First-principles data

[DFT (r2SCAN)] In2NiSr2 [C2/m]: N(EF) = 0.56 per eV per atom
[r2SCAN+rVV10] Sr4LaSe5 [I4/mmm]: N(EF) = 0.18 per eV per atom
[hybrid DFT (HSE06)] TcLiNaF6 [P-31c]: theoretical smallest direct gap = 5.90 eV
[r2SCAN shifted to the HSE06 gap] Np3LiCs2O12 [R-3m]: refractive index at 589 nm (E ⊥ c) = 2.28, index of refraction along c at a wavelength of 589 nm = 2.05
[r2SCAN+U shifted to the HSE06 gap] VFeSbO6 [P42nm]: direct absorption edge (α = 1 μm⁻¹) = 3.24 eV, theoretical absorption onset energy minus bandgap = 0.14 eV, direct absorption edge (α = 10 μm⁻¹) = 3.73 eV, linear absorption coefficient (direct transitions, 589 nm) = 0.00 per μm, limiting efficiency of a 0.5-micrometre-thick solar cell based on the direct absorption spectrum = 2.3 %
[DFT (r2SCAN)] GaZnPtRh [F-43m]: Rh 4d orbital occupancy per atom = 8.6, band center ε_4d − EF of occupied Rh states = -2.90 eV, Pt 5d orbital occupancy per atom = 9.1, band center ε_5d − EF of occupied Pt states = -4.27 eV, Zn 3d orbital occupancy per atom = 10, band center ε_3d − EF of occupied Zn states = -7.90 eV
[hybrid DFT (HSE06)] PdN2Se [Cmcm]: theoretical band-gap energy = 0.00 eV
[DFT (r2SCAN)] ThRu2Ge2 [I4/mmm]: bare conduction-electron plasma energy Ep = 4.32 eV, minimum principal-axis bare plasma energy ħω_p,min = 3.33 eV, ħω of the lowest plasmon = 16.37 eV, absorptance averaged over the solar spectrum in the opaque limit = 51 %, luminous transmittance of a 10 nm thick film = 27 %, hyperbolic bandwidth = 0.00 eV
[DFT (r2SCAN)] InPd7Si2 [I4/mmm]: avg. Bader charge (Pd) = -0.39 e, avg. Bader charge (In) = 0.80 e, avg. Bader charge (Si) = 0.96 e
[DFT (r2SCAN)] Au4Cu3Mg2 [C2/m]: copper 3d density of states at the Fermi energy per eV per copper atom = 0.076, gold 5d density of states at the Fermi energy per eV per gold atom = 0.055
[DFT (r2SCAN)] BiAlV2O8 [P-3m1]: theoretical band-gap energy = 2.97 eV
[r2SCAN+rVV10 shifted to the HSE06 gap] AlGa2AsSe3 [Cm]: long-wavelength refractive index = 2.68, optical permittivity ε_opt = 7.17, RI at 589 nm = 2.90, optical birefringence (λ → ∞) = 0.034, optical anisotropy Δn (589 nm) = 0.085, direct absorption edge (α = 1 μm⁻¹) = 2.31 eV
[r2SCAN+rVV10] GaBa2 [I4/mmm] (remark: metallic, and in good metals electrons carry most of the heat): carrier thermal conductivity LσT at 300 K calculated with PBEsol = 21 W m⁻¹ K⁻¹, Pugh's ratio B/G = 1.61, speed of sound (longitudinal) = 2.52 km s⁻¹, transverse sound velocity = 1.47 km s⁻¹, average speed of sound = 1.63 km s⁻¹, T_Debye = 139 K, glass limit of κ_lat = 0.25 W m⁻¹ K⁻¹
[r2SCAN+rVV10] Bi4Ca3Ba2 [P21/c]: electric field gradient Vzz at Ba = 3.01 ×10²¹ V/m², quadrupole asymmetry parameter for barium = 0.69, Ba quadrupolar coupling constant CQ (absolute value) = 17.2 MHz, position of the highest-frequency peak in the barium NQR spectrum = 9.26 MHz
[r2SCAN+U shifted to the HSE06 gap] GaMn2ZnO6 [P1]: theoretical absorption onset energy minus bandgap = 0.39 eV, direct absorption edge (α = 10 μm⁻¹) = 2.26 eV, linear absorption coefficient (direct transitions, 589 nm) = 5.7 per μm, limiting efficiency of a 0.5-micrometre-thick solar cell based on the direct absorption spectrum = 20.8 %
[DFT (r2SCAN)] Sn4Pd [P4/nbm]: E_f = -0.13 eV per atom; vs experiment: Sn4Pd (Ccce): formation enthalpy = -135 kJ/mol
[r2SCAN+U] Mn9Zn3O16 [P-4m2]: in-plane (ab) electron effective mass = 1.0 m_0, electron effective mass along c = 4.2 m_0
[r2SCAN+rVV10] C6H6Cl2N2Pt [P21/c]: shortest N–H distance = 1.03 Å, shortest C–H distance = 1.08 Å, shortest C–N distance = 1.29 Å, shortest Pt–N distance = 1.96 Å, shortest H–Cl distance = 2.22 Å, shortest Pt–Cl distance = 2.29 Å
[r2SCAN+U] V5Li3O8 [C2/m]: avg. Bader charge (Li) = 0.91 e, avg. Bader charge (V) = 1.74 e, avg. Bader charge (O) = -1.43 e
[r2SCAN+U] NaNiZr2F11 [C2/m]: Ni quadrupolar coupling constant CQ (absolute value) = 3.66 MHz, position of the highest-frequency peak in the nickel NQR spectrum = 1.84 MHz, electric field gradient Vzz at Zr = -5.83 ×10²¹ V/m², quadrupole asymmetry parameter for zirconium = 0.80, Zr quadrupolar coupling constant CQ (absolute value) = 24.8 MHz, position of the highest-frequency peak in the zirconium NQR spectrum = 6.79 MHz
[r2SCAN+rVV10] C20H22CuN4O8 [P-1]: avg. Bader vol. (N) = 13.0 Å³, avg. Bader vol. (H) = 4.2 Å³, avg. Bader vol. (Cu) = 9.8 Å³, avg. Bader vol. (C) = 9.2 Å³, avg. Bader vol. (O) = 16.7 Å³
[r2SCAN shifted to the HSE06 gap] potassium chlorosulfate [P-3m1]: direct absorption edge (α = 1 μm⁻¹) = 6.73 eV, theoretical absorption onset energy minus bandgap = 0.73 eV, direct absorption edge (α = 10 μm⁻¹) = 7.28 eV, linear absorption coefficient (direct transitions, 589 nm) = 0.00 per μm, limiting efficiency of a 0.5-micrometre-thick solar cell based on the direct absorption spectrum = 0.0 %
[DFT (r2SCAN)] AuNi3N [Pmmm]: plasma frequency = 3.72 eV, r.m.s. Fermi speed = 3.19 ×10⁵ m/s, ρ0λ product = 12.7 ×10⁻¹⁶ Ω m², minimum plasma frequency = 3.35 eV, highest plasma frequency ωp in any direction = 4.32 eV, ρ × λ (best axis) = 10.1 ×10⁻¹⁶ Ω m²
[hybrid DFT (HSE06)] SrBF5 [C2/c]: theoretical smallest direct gap = 8.08 eV, bandgap calculated with spin–orbit coupling (SOC) = 8.08 eV